Calculated properties

Q: What does PET-OMat-S+D3(BJ) (machine-learned potential) give for hexagonal TiSiC2 (P63mc, No. 186)?
A: The formation energy is -0.10 eV/atom.

Experimentally, RhGe (Pnma) has a formation enthalpy of -113.8 kJ/mol (direct synthesis calorimetry).
Q: What does GGA-PBE give for RhGe (F-43m)?
A: The formation energy is -0.01 eV/atom.

Q: What does r²SCAN give for tetragonal Ti2CoCu (P4/mmm, No. 123) (remark: doubtful: it includes the strain energy of another functional's geometry)?
A: The formation energy is -0.23 eV/atom.

Task: estimate the DFT-LDA result for Hg4ICl7 (Pm).
Answer: formation energy -0.68 eV/atom

Task: estimate the r2SCAN+rVV10 result for TiMo4Te6Se4 (P3m1) (remark: doubtful: it includes the strain energy of another functional's geometry).
Answer: formation energy -0.37 eV/atom

Task: estimate the GGA-PBE result for WSiC2 (P-4m2).
Answer: formation energy 0.44 eV/atom

Q: What does optB88-vdW give for hexagonal W2VN3 (P-6, No. 174) (remark: doubtful: it includes the strain energy of another functional's geometry)?
A: The formation energy is -0.79 eV/atom.

Task: estimate the GGA-PBE result for monoclinic ordered Ni2Ge0.5Si0.5 (C2/m, No. 12).
Answer: formation energy -0.39 eV/atom